DFT results

Formula & Symmetry & Case & Theory & Remark & Result & observed \\
\hline
Si5GeN8 & Pm & - & DFT-PBE & - & reciprocal of the direction-averaged inverse hole effective mass 1.110 m₀ & - \\
MgCdZn4O6 (magnesium cadmium zinc oxide) & P2/m & +1.6% (001) biaxial strain & DFT-PBE & doubtful & reciprocal of the direction-averaged inverse hole effective mass 0.736 m₀ & - \\
Ba3HfSn2O9 (barium hafnium tin oxide) & P4/mmm & +0.5% uniaxial deformation along [110] & DFT-PBEsol & - & reciprocal of the direction-averaged inverse hole effective mass 1.809 m₀; strain energy 0.214 meV atom⁻¹; uniaxial stress (tension positive) 1.202 GPa & - \\
cubic cesium lead bromide & - & -3% uniaxial deformation along [110] & DFT (LDA) & - & reciprocal of the direction-averaged inverse hole effective mass 0.131 m₀ & unstrained CsPbBr3 (Pnma): hole mass = 0.24 m_e (single crystal, angle-resolved photoelectron spectroscopy) \\
Li4NCl & R-3m & - & WC & doubtful & reciprocal of the direction-averaged inverse hole effective mass 0.924 m₀ & - \\
K2GeAs2 & Ibam & - & GLLB-SC & - & reciprocal of the direction-averaged inverse hole effective mass 1.246 m₀ & - \\
Al8P3As5 & Pm & -3.6% axial strain along [001] at fixed cross-section & MS2 & - & reciprocal of the direction-averaged inverse hole effective mass 0.334 m₀ & - \\
Ga2AlN3 (gallium aluminum nitride) & Cm & - & AM05 & - & reciprocal of the direction-averaged inverse hole effective mass 0.506 m₀ & - \\
HfWO5 & Cm & -0.5% biaxial strain in the (100) plane & DFT-PBEsol & doubtful & reciprocal of the direction-averaged inverse hole effective mass 2.944 m₀ & - \\
Ga2Al3N5 (gallium aluminum nitride) & R3m & strained +3% in shear between [11-20] and [1-100] & DFT-PBEsol & - & reciprocal of the direction-averaged inverse hole effective mass 0.579 m₀; strain energy 4.058 meV atom⁻¹; tangential stress 4.000 GPa & - \\
α-arsenic monosulfide & - & strained +3.6% in shear between [010] and [001] & r²SCAN+D3(BJ) & - & reciprocal of the direction-averaged inverse hole effective mass 1.190 m₀; strain energy 1.311 meV atom⁻¹; tangential stress 0.465 GPa & - \\
CsCu2Br3 (cesium copper bromide) & Cmcm & -0.5% uniaxial deformation along [010] & GLLB-SC & - & reciprocal of the direction-averaged inverse hole effective mass 1.575 m₀ & - \\